DFT results

PBE+U gives WVO3F2 (Cmcm, no. 63) a unit-cell parameter a of 3.694 Å, a b of 10.46 Å and a c lattice constant of 10.01 Å.

DFT-PBEsol predicts that Ti3GeO8 (P3m1, no. 156) has a unit-cell parameter a of 5.847 Å, a c lattice constant of 9.562 Å, a mass per unit volume of 2.019 g/cm^3, a mean nearest-neighbour distance of 1.783 Å, a shortest bond length from O to its first coordination sphere of 1.755 Å and a longest center-to-vertex distance in the O coordination polyhedron of 1.811 Å.

DFT-PBEsol gives a 2D sheet of CoCrCl6 a unit-cell parameter a of 5.805 Å, a mean nearest-neighbour distance of 2.241 Å, a thickness t measured between outermost atomic centres of 2.574 Å, a shortest bond length from Cl to its first coordination sphere of 2.231 Å and a longest center-to-vertex distance in the Cl coordination polyhedron of 2.313 Å.

DFT-r2SCAN gives ordered YSc0.5Al0.5N2 (P2/m, no. 10) (pressure: 6 GPa) a unit-cell parameter a of 5.597 Å, a b of 3.230 Å, a c lattice constant of 5.625 Å, a mass per unit volume of 5.315 g/cm^3, a mean nearest-neighbour distance of 2.241 Å and a shortest bond length from Sc to its first coordination sphere of 2.233 Å.

DFT-PBEsol predicts that Ba3ZrTi2O9 (P4mm, no. 99) (pressure: 5 GPa) has a unit-cell parameter a of 4.021 Å, a c lattice constant of 11.98 Å, a mass per unit volume of 6.369 g/cm^3, a mean nearest-neighbour distance of 2.135 Å, a shortest bond length from O to its first coordination sphere of 1.895 Å and a longest center-to-vertex distance in the O coordination polyhedron of 2.086 Å.

PBE+D3(BJ) gives LiZr4N4Cl4 (R-3m) (-0.75% biaxial strain in the (0001) plane) a unit-cell parameter a of 3.610 Å, a c lattice constant of 56.43 Å, a mass per unit volume of 4.456 g/cm^3, a mean nearest-neighbour distance of 2.294 Å, a shortest bond length from Zr to its first coordination sphere of 2.078 Å and a longest center-to-vertex distance in the Zr coordination polyhedron of 2.244 Å.

DFT-PBEsol gives Co2PF (R-3m, no. 166) a unit-cell parameter a of 2.674 Å, a c lattice constant of 19.50 Å, a mass per unit volume of 6.926 g/cm^3, a mean nearest-neighbour distance of 2.213 Å, a shortest bond length from P to its first coordination sphere of 2.184 Å and a longest center-to-vertex distance in the P coordination polyhedron of 2.184 Å.

DFT-PBEsol predicts that Ni2CuSn (R3m, no. 160) has a unit-cell parameter a of 4.161 Å, a c lattice constant of 20.58 Å, a mass per unit volume of 9.673 g/cm^3, a mean nearest-neighbour distance of 2.545 Å, a shortest bond length from Ni to its first coordination sphere of 2.540 Å and a longest center-to-vertex distance in the Ni coordination polyhedron of 2.954 Å.

r2SCAN+D3(BJ) predicts that ordered Zr0.5Ti0.5S1.5Se0.5 (P3m1, no. 156) has a unit-cell parameter a of 3.576 Å, a c lattice constant of 11.66 Å, a mass per unit volume of 4.040 g/cm^3, a mean nearest-neighbour distance of 2.516 Å, a shortest bond length from S to its first coordination sphere of 2.458 Å and a longest center-to-vertex distance in the S coordination polyhedron of 2.529 Å.

DFT-r2SCAN gives VWSi4 (Cmmm) a unit-cell parameter a of 4.489 Å, a b of 7.780 Å, a c lattice constant of 4.483 Å, a mass per unit volume of 7.364 g/cm^3 and a mean nearest-neighbour distance of 2.567 Å.

DFT-PBEsol gives rorisite (CaFCl) (P4/nmm) (at 10 GPa) a unit-cell parameter a of 3.709 Å, a c lattice constant of 6.446 Å, a mass per unit volume of 3.541 g/cm^3, a mean nearest-neighbour distance of 2.450 Å, a shortest bond length from Ca to its first coordination sphere of 2.272 Å and a longest center-to-vertex distance in the Ca coordination polyhedron of 2.272 Å. Experiment gives CaFCl (P4/nmm) at ambient pressure a = 3.89, c = 6.81 Å (X-ray diffraction).

DFT-PBE predicts that cadmium tin nitride (P3m1, no. 156) (pressure: 3 GPa) has a unit-cell parameter a of 3.531 Å, a c lattice constant of 5.918 Å, a mass per unit volume of 6.735 g/cm^3 and a mean nearest-neighbour distance of 2.096 Å.